C$_{16}$H$_8$N$_2$ (P$\bar{1}$), under 3 GPa
functional: PET-OMat-S+D3(BJ) (machine-learned potential)
mean atomic volume: 8.8 Å^3/atom
lab value: C16H8N2 (P-1) at ambient pressure: volume = 10.38 Å³/atom (103 K, diffraction)

SbP (antimony monophosphide) (C2/m), under 0.5 GPa
functional: PET-OMAD-S (machine-learned potential)
mean atomic volume: 25.7 Å^3/atom

LaNiO$_6$Br (P312)
functional: BLYP
remark: not the ground state; doubtful
mean atomic volume: 14.0 Å^3/atom

CaTiMnP$_2$ (I$\bar{4}$m2)
functional: r2SCAN meta-GGA
remark: doubtful: it relaxed to a cell whose proportions differ from the given one's by over 8%
mean atomic volume: 18.4 Å^3/atom

Hf2Ge (I4/mcm), +0.5% uniaxial strain along [001]
functional: DFT (PBEsol)
mean atomic volume: 18.8 Å^3/atom

Sc8Fe3RuPd4 (I4/mmm), -0.5% uniaxial strain along [001]
functional: PET-OMat-S (machine-learned potential)
mean atomic volume: 16.8 Å^3/atom

Ti$_2$RuNiBi$_2$ (I$\bar{4}$2d), -0.8% (001) biaxial strain
functional: r2SCAN+SOC
mean atomic volume: 19.1 Å^3/atom

Co$_2$PtPdNi$_4$ (Pmm2)
functional: EAM (force field)
mean atomic volume: 11.8 Å^3/atom